When SrTi2SnO6 in R32 is calculated with PBE, the formation enthalpy is -2.67 eV atom⁻¹. When cubic Mg2Si is calculated with r2SCAN+D3(BJ), the formation enthalpy is -0.20 eV atom⁻¹. Experiment gives Mg2Si (Fm-3m) a formation enthalpy of -67 kJ/mol. When β-Sn3N4 is calculated with PBE, the formation enthalpy is 0.31 eV atom⁻¹. When Cd3Se2Te in P63mc is calculated with PBEsol, the formation enthalpy is -0.49 eV atom⁻¹. When TiPdGe2 in Pmn21 is calculated with AM05, the formation enthalpy is -0.46 eV atom⁻¹. When CrTiNbN3 in P3m1 is calculated with PBE (remark: doubtful), the formation enthalpy is -0.97 eV atom⁻¹. When InGaSe2Te in R3m is calculated with PBE+D3(BJ), the formation enthalpy is -0.34 eV atom⁻¹. We ran PBEsol on Cr2SeTe in Pmn21 and found that its formation enthalpy is -0.07 eV atom⁻¹.